{"compound": "YInGa2O6", "space_group": "R3", "method": "DFT-PBEsol", "heat of formation [eV atom⁻¹]": -2.28}
{"compound": "scheelite-type NaO4I", "space_group": "I41/a", "method": "revPBE", "remark": "doubtful: it includes the strain energy of another functional's geometry", "heat of formation [eV atom⁻¹]": -0.37, "measured": "formation enthalpy = -0.74153 eV/atom (298 K)"}
{"compound": "BAl5N5As", "space_group": "P3m1", "method": "rVV10", "heat of formation [eV atom⁻¹]": -0.96}
{"compound": "willemite-II Si3N4", "space_group": "I-43d", "method": "DFT-PBE", "remark": "doubtful: it includes the strain energy of another functional's geometry", "heat of formation [eV atom⁻¹]": -0.90, "measured": "Si3N4 (phase not stated): formation enthalpy = -787.8 kJ/mol, or -1.166 eV/atom (298.15 K)"}
{"compound": "PdGe2", "space_group": "I4/mcm", "method": "WC", "heat of formation [eV atom⁻¹]": -0.21}
{"compound": "TiVO4", "space_group": "Imm2", "method": "WC", "remark": "doubtful: it includes the strain energy of another functional's geometry", "heat of formation [eV atom⁻¹]": -2.83}
{"compound": "FeCoPd", "space_group": "Imm2", "method": "DFT-PBEsol", "heat of formation [eV atom⁻¹]": 0.07}
{"compound": "Y2Fe2O5", "space_group": "Pbam", "method": "PBE+U", "heat of formation [eV atom⁻¹]": -2.69}
{"compound": "ZrTaNbSi6", "space_group": "P2", "method": "DFT-PBEsol", "heat of formation [eV atom⁻¹]": -0.63}
{"compound": "MnP-type nickel monosilicide", "method": "DFT (LDA)", "heat of formation [eV atom⁻¹]": -0.62, "measured": "formation enthalpy = -86.3 kJ/mol"}
{"compound": "zinc oxide", "space_group": "P6_3mc", "method": "LAK", "remark": "doubtful: it includes the strain energy of another functional's geometry", "heat of formation [eV atom⁻¹]": -1.79, "measured": "ZnO (wurtzite, P63mc): formation enthalpy = -83.2 kcal/mol"}
{"compound": "CoPt2Ni", "space_group": "Cmmm", "method": "DFT-r2SCAN", "remark": "not the ground state; doubtful: it includes the strain energy of another functional's geometry", "heat of formation [eV atom⁻¹]": -0.12}
{"compound": "zinc-blende boron phosphide", "method": "DFT-PBE", "heat of formation [eV atom⁻¹]": -0.43, "measured": "formation enthalpy = -27.6 kcal/mol (cubic, 298 K)"}
{"compound": "YZnSn", "space_group": "Ima2", "method": "SevenNet-0 (machine-learned potential)", "remark": "doubtful: it relaxed to a cell whose proportions differ from the given one's by over 8%", "heat of formation [eV atom⁻¹]": -0.54}
{"compound": "Hg2Ga", "space_group": "P-62m", "method": "SevenNet-l3i5 (machine-learned potential)", "heat of formation [eV atom⁻¹]": 0.07}
{"compound": "LiBGeO4", "space_group": "I-4", "method": "DFT (LDA)", "remark": "doubtful: it includes the strain energy of another functional's geometry", "heat of formation [eV atom⁻¹]": -2.42}
{"compound": "Sc6Co7Al16", "space_group": "Fm-3m", "method": "DFT-PBE", "heat of formation [eV atom⁻¹]": -0.57}
{"compound": "Ru2CoNiAl4", "space_group": "R-3m", "method": "PET-OMat-S (machine-learned potential)", "heat of formation [eV atom⁻¹]": -0.67}
{"compound": "Si8CGe7", "space_group": "C2", "method": "AM05", "remark": "doubtful: it includes the strain energy of another functional's geometry", "heat of formation [eV atom⁻¹]": 0.09}
{"compound": "Sr2PbNbO6", "space_group": "Fm-3m", "method": "DFT-r2SCAN", "heat of formation [eV atom⁻¹]": -2.55}
{"compound": "H4CoO2BrCl", "space_group": "Cm", "system": "FM", "method": "AM05", "remark": "doubtful: it includes the strain energy of another functional's geometry", "heat of formation [eV atom⁻¹]": -0.78}
{"compound": "Ga2Al2N3As", "space_group": "Pm", "method": "rSCAN", "remark": "doubtful: it includes the strain energy of another functional's geometry", "heat of formation [eV atom⁻¹]": -0.72}
{"compound": "MoReS3Te", "space_group": "P3m1", "method": "PBE+D3(BJ)", "heat of formation [eV atom⁻¹]": -0.57}
{"compound": "Ge2ZrTiO6", "space_group": "Pmm2", "method": "DFT (LDA)", "heat of formation [eV atom⁻¹]": -2.50}
{"compound": "HfZr2TiO8", "space_group": "C222", "method": "DFT-PBE", "heat of formation [eV atom⁻¹]": -3.34}
{"compound": "HfTiSe6", "system": "sheet", "method": "MACE-MPA-0 (machine-learned potential)", "heat of formation [eV atom⁻¹]": -0.92}
{"compound": "Co2NiFe", "space_group": "I4/mmm", "method": "DFT (LDA)", "remark": "doubtful: it includes the strain energy of another functional's geometry", "heat of formation [eV atom⁻¹]": 0.02}
{"compound": "Ta3NbC4", "space_group": "P4/mmm", "method": "DFT-PBE", "heat of formation [eV atom⁻¹]": -0.65}
{"compound": "Ga2O2Se", "space_group": "I4/mmm", "method": "PW91", "remark": "doubtful: it includes the strain energy of another functional's geometry", "heat of formation [eV atom⁻¹]": -0.92}
{"compound": "TaNb3P4", "space_group": "Pmm2", "method": "DFT-PBE", "heat of formation [eV atom⁻¹]": -1.01}
{"compound": "Ga4AsSb3", "space_group": "P3m1", "method": "DFT-PBE", "heat of formation [eV atom⁻¹]": -0.17}
{"compound": "AgIn2", "space_group": "C2/m", "method": "PET-MAD-S 1.6 (machine-learned potential)", "remark": "doubtful", "heat of formation [eV atom⁻¹]": 0.01}